DFT results

ordered Mg0.5Zn0.5Cl2 (C2/m), isolated sheet, 1 layer by PBE0@PBE -> IP 9.37 eV
ordered Si1.5Ge0.5C(100) (C2), 15.2 Å film by r²SCAN -> IP 4.89 eV
Ge2N2O (Cmc21), (010) surface, 11.7 Å film by GGA-PBE -> IP 6.63 eV
ordered Sn0.5Si0.5O2(100) (Pmn21), 8.9 Å film by GGA-PBE -> IP 6.13 eV
aluminum(III) oxide(11-20) (R-3), 9.6 Å film by GGA-PBE -> IP 7.26 eV
ordered Hf0.5Zr0.5O2, (001) slab, about 7 Å thick ({100} on the underlying tetragonal axes) by revTPSS -> IP 5.80 eV
AgAlSSe (Cc), (010) surface, 12.2 Å film by HSE06 -> IP 6.47 eV
Al4PAs2Sb(11-20) (P3m1), 6.1 Å film by PBE0@PBE -> IP 5.93 eV
ordered PtSe0.25S1.75, Vac_S (q = 0) defect (site 3 of 3) in a sheet, 36-atom cell by GGA-PBEsol (remark: doubtful) -> IP 6.01 eV
indium gallium arsenide In2GaAs3 (P3m1), (11-20) surface, 8.4 Å film by r²SCAN -> IP 5.17 eV
YNbO4 (P2/c), (001) surface, 5.3 Å film by GGA-PBE -> IP 7.28 eV
CaBr2, (001) film, about 11 Å thick, with Sn for the outermost Ca by LDA -> IP 6.44 eV
rutile hafnium(IV) oxide(001) (P42/mnm), 6.4 Å film by HSE06@PBE -> IP 7.68 eV
Ga3AsSb2(100) (I-4m2), 4.2 Å film by HSE03 -> IP 5.11 eV
ordered W0.5Mo0.5Se2 (Pmma), isolated sheet, 4 layers by PBE0@PBE -> IP 5.41 eV
In2AlP2As(11-20) (P3m1), 6.2 Å film by HSE06@PBE -> IP 5.74 eV
TlGaPAs(11-20) (R3m), 8.3 Å film by GGA-PBEsol -> IP 5.02 eV
WZ aluminium arsenide(10-10), 6.9 Å film by r²SCAN -> IP 5.66 eV; vs expt.: AlAs (F-43m): ionisation energy = 6 eV
Bi2Sb2Se3Te3 (Cm), sheet, 2 layers by GGA-PBEsol (remark: doubtful) -> IP 5.40 eV
GeBi2Te4 (R-3m), isolated sheet, 1 layer by optB86b-vdW -> IP 5.33 eV
zinc-blende ZnS(110), 11.6 Å film by GGA-PBE -> IP 6.08 eV; vs expt.: ionisation energy = 7.5 eV ((110) face, photoemission)
ullmannite-type PdSbSe(001), 6.3 Å film by GGA-PBEsol -> IP 4.81 eV
silver hafnium nitride AgHf2N3 (R-3m), (11-20) surface, 4.9 Å film by GGA-PBEsol -> IP 4.04 eV
lead monotelluride(010) (P63/mmc), 11.6 Å film by revTPSS -> IP 4.74 eV; vs expt.: PbTe (Fm-3m): ionisation energy = 5 eV (photoemission threshold)
GeCrTe3, sheet by HSE06 -> IP 5.19 eV
tungsten(IV) selenide, isolated sheet by HSE06 -> IP 5.55 eV
gallium aluminum arsenide GaAl2As3 (P3m1), (11-20) surface, 10.0 Å film by r2SCAN+D4 -> IP 5.47 eV
CrTaO4 (I41md), (110) surface, 9.3 Å film by r²SCAN -> IP 6.78 eV
CdP2SnS6 (R-3), isolated sheet, 1 layer by HSE06@PBE -> IP 6.07 eV
ordered InSe0.5S0.5 (P3m1), isolated sheet, 4 layers by PBE+D3 (remark: doubtful) -> IP 5.84 eV
indium gallium antimonide In2GaSb3 (I-4m2), (100) surface, 9.2 Å film by GGA-PBE -> IP 4.52 eV
LaYO3 (C2/m), (001) surface, 5.7 Å film by vdW-DF-C09 -> IP 4.86 eV